HSE06@PBE gives AlBN₂ (space group P4̄m2, no. 115) (-2.4% (001) biaxial strain) a calculated minimum vertical band gap of 4.681 eV.

r²SCAN gives Pb₃ZrTi₂O₉ (space group Cmmm, no. 65) (under an applied pressure of 3 GPa) a d_max from Pb to its first coordination shell of 3.001 Å and a relative change in volume ΔV/V0 of -1.678 %.

r²SCAN gives anti-CdI2-type silver(I) oxide ((0001) in-plane biaxial strain of +4.5%, no out-of-plane cell relaxation) a ⟨dNN⟩ of 2.366 Å, a min. Ag–1NN distance of 2.366 Å and a d_max from Ag to its first coordination shell of 2.366 Å.

GGA-PBEsol predicts that TiRuO₄ (space group P2₁/c, no. 14) (under +3.38% shear between [001] and [010]) has a DOS within ~0.4 eV of EF of 0.650 states/eV per atom, a spin polarization near the Fermi level of -12.89 %, a largest atomic spin magnetic moment of 0.391 Bohr magnetons, an E_strained − E_unstrained of 4.264 meV atom⁻¹ and a tangential stress of 4.243 GPa.

GGA-PBE predicts that a two-dimensional crystal of TiReS₂Se₂ (remark: doubtful) has a workfunction of 5.7 eV.

GGA-PBE predicts that Ba₂Sb₂O₅ (space group P2₁/c, no. 14) (remark: doubtful) has a hole effective mass (harmonic mean over directions) of 1.336 m_0.

r²SCAN gives stannite Cu₂ZnSiTe₄ (space group I4̄2m, no. 121) a ΔHf of -0.2 eV atom⁻¹.

r²SCAN predicts that VMoSi₄ (space group C2/m, no. 12) has a mean atomic volume of 13 Å³ per atom.

GGA-PBE predicts that SnSiO₄ (space group F4̄3m, no. 216) (remark: doubtful) has a mean atomic volume of 23 Å³ per atom.

GGA-PBE gives HfTi₂ZrN₄ (space group P2/m, no. 10) a density ρ of 8.098 g cm⁻³, a ⟨dNN⟩ of 2.189 Å, an a of 5.384 Å, a lattice parameter b of 3.137 Å, a unit cell dimension c of 5.435 Å and a conventional unit cell angle β of 109.7 °.

PBE0@PBE predicts that zinc-blende hafnium carbide (uniaxial [111] strain of -1.2%) (remark: doubtful: the step to a band edge, which was taken from another method's bands, may not hold here) has a calculated minimum vertical band gap of 1.470 eV.

LDA+U gives GeCrTe₃ (space group R3̄, no. 148) (+2% (0001) biaxial strain) a net spin moment of 0.6 μB/atom. In the lab, GeCrTe3 (R-3) shows a net moment of 0.6 μB/atom (roughly, at 2 K, by SQUID magnetometry, on a single crystal).

GGA-PBE predicts that Cd₃STe₂ (space group I4̄m2, no. 119) has a B0 of 40 GPa.

BLYP gives B2NP (space group P3m1) a ΔHf of -0.2 eV atom⁻¹.

r2SCAN+rVV10 gives fluorite-type tin dioxide a mean atomic volume of 11 Å³ per atom. As measured, SnO2 (P42/mnm) has a volume of 11.92 Å³/atom (diffraction).

GGA-PBEsol gives InGa₂AlO₆ (space group Cm, no. 8) (+1.5% (010) biaxial strain) a mean atomic volume of 11 Å³ per atom.

LDA (VWN) gives a two-dimensional crystal of ReMoS₄ a DOS within ~0.2 eV of EF of 0.494 states/eV per atom.

PBE0@PBE gives Ga2AlP3 (space group P3m1) a calculated minimum vertical band gap of 3.326 eV.

HSE06@PBE predicts that CaCd₂P₂ (space group P3̄m1, no. 164) (uniaxial [112̄0] strain of -1.6%) has a calculated energy gap of 1.6 eV. Experiment gives unstrained CaCd2P2 (P-3m1) a band gap of 1.58 eV (powder, photoluminescence).

LDA predicts that TaAsBr (space group P3̄m1, no. 164) has a DOS within ~0.4 eV of EF of 0.448 states/eV per atom.

GGA-PBE gives WMoAl10 (space group P312) (+4.5% shear strain between [11-20] and [1-100]) a DOS within ~0.4 eV of EF of 0.200 states/eV per atom and a tangential stress of 3.834 GPa.

GGA-PBE predicts that ZrWO5 (space group I4mm) (remark: doubtful) has a hole effective mass (harmonic mean over directions) of 1.606 m_0.

WC predicts that orthorhombic tridymite (SiO2) (space group C2221) (-0.75% uniaxial strain along [100]) has a calculated energy gap of 5.8 eV. As measured, unstrained SiO2 (quartz, P3121) has a band gap of 9.0 eV (approximate).

GGA-PBEsol predicts that In2TeS (space group Fmmm) (-1.6% uniaxial strain along [001]) has an E_strained − E_unstrained of 1.009 meV atom⁻¹ and a uniaxial stress σ (positive in tension) of -0.308 GPa.